Computed values

K<sub>4</sub>Hf<sub>3</sub>Se<sub>14</sub> (C2/c) by r²SCAN+rVV10 -> calculated band gap 1.75 eV; vs expt.: band gap 2.02 eV (optical)
PtB (platinum monoboride) (R-3m) by time-dependent LDA -> main peak of electron energy loss by TDDFT 30.0 eV
ordered Mg<sub>0.4</sub>Hg<sub>0.4</sub>Cd<sub>0.2</sub>Pd (P4/mmm) by a learned potential, quasi-harmonic to first order, on a structure that the potential relaxed and DFT didn't -> mean linear thermal expansion at 300 K by a learned potential 14.8 10⁻⁶/K, mean Grüneisen parameter at 300 K by a learned potential 2.25, thermal pressure coefficient at 300 K by a learned potential 5.50 MPa/K, thermal expansion along a at 300 K by a learned potential 23.3 10⁻⁶/K, thermal expansion along b at 300 K by a learned potential 23.3 10⁻⁶/K, thermal expansion along c at 300 K by a learned potential -2.3 10⁻⁶/K
PtBeZn (F-43m) by r2SCAN -> formation energy -0.26 eV per atom
RbThSe<sub>4</sub> (Cmmm) by r²SCAN+rVV10 -> volume 31.2 Å³ per atom
CsNbB<sub>2</sub>O<sub>6</sub> (Pmn2<sub>1</sub>) by r2SCAN -> density 3.86 g/cm³, energy above competing phases -12 meV/atom, cohesive energy 6.37 eV/atom
Zr3Nb2Si3C (P63/mcm) by a learned potential, at 300 K with vibrations, on a structure that the potential relaxed and DFT didn't -> volume at 300 K with vibrations by a learned potential 15.91 Å³ per atom
MoGeSi (P4/nmm) by r2SCAN -> density 7.26 g/cm³, cohesive energy 5.03 eV/atom, states at Fermi level 0.111 per eV per atom
Y<sub>2</sub>PdPt (Fm-3m), wavelength: 633, thickness: 10 by PBEsol -> least plasma energy over polarisations 5.98 eV, ratio of the second-greatest to the greatest of the three principal plasma energies 1, reflectance at 633 nm 47 %, plasmonic quality −ε1/ε2 at 633 nm 0.21, lightness L* 73, redness a* -5
CaMgCd (P4/nmm) by r2SCAN -> formation energy -0.26 eV per atom
Li<sub>4</sub>BaBi<sub>2</sub>Te (P4/mmm) by r²SCAN+rVV10 -> frequency of ²⁰⁹Bi's highest NQR line 183.22 MHz
PbZn(BO3)Br (P3) by HSE06 -> calculated band gap 4.93 eV
cubic CsSnI3 (Pm-3m) by HSE06 -> calculated band gap 0.49 eV
RbWO<sub>2</sub>F<sub>2</sub> (P4/mmm) by r²SCAN+rVV10, for the best-conducting or the mean polarisation -> energy of the lowest plasmon for the best-conducting or the mean polarisation 2.32 eV
LiNO3 (R-3c) by PET-OMAD -> rise of pressure for each kelvin at fixed volume and 300 K by a learned potential 4.38 MPa/K
Cs<sub>2</sub>Pd<sub>3</sub>Te<sub>4</sub> (Fmmm) by HSE06 -> calculated least direct gap 1.36 eV
Rb<sub>2</sub>Hf<sub>2</sub>O<sub>5</sub> (C2/m) by r²SCAN, of the electrons alone, at long wavelengths -> refractive index 1.727, birefringence 0.026
LiNiGe<sub>2</sub> (Pbam) by r2SCAN -> volume 14.2 Å³ per atom
TaAlB4 (P6/mmm) by r2SCAN -> density 7.90 g/cm³, energy above competing phases 46 meV/atom, cohesive energy 6.43 eV/atom, states at Fermi level 0.11 per eV per atom
BaN<sub>2</sub> (barium pernitride) (P4<sub>2</sub>/mnm) by r²SCAN+D3 -> magnetic moment 0.27 μB per atom
Y<sub>2</sub>Au<sub>2</sub>Tl (P4/mbm) by r2SCAN -> formation energy -0.82 eV per atom
MoTc<sub>3</sub>AlB<sub>4</sub> (Pmm2) by r2SCAN -> formation energy -0.46 eV per atom
Ba<sub>2</sub>YPaO<sub>6</sub> (R-3) by r²SCAN with spin-orbit coupling -> spin splitting at the valence edge in r2SCAN 0.000 meV, Rashba coefficient of the valence edge in r2SCAN 0.00 eV Å, spin splitting at the conduction edge in r2SCAN 0.000 meV, Rashba coefficient of the conduction edge in r2SCAN 0.00 eV Å, valley splitting of the valence edge in r2SCAN 0.000 meV
In<sub>6</sub>MoO<sub>12</sub> (R-3) by r2SCAN -> strongest infrared line 289 cm⁻¹, strength of the strongest infrared line 4958 km/mol per formula unit, strength per volume of all the infrared lines 90.23 km/mol per Å³, share of the strongest infrared line in the strength of all 24 %, highest vibration at Γ, without the longitudinal shift 782 cm⁻¹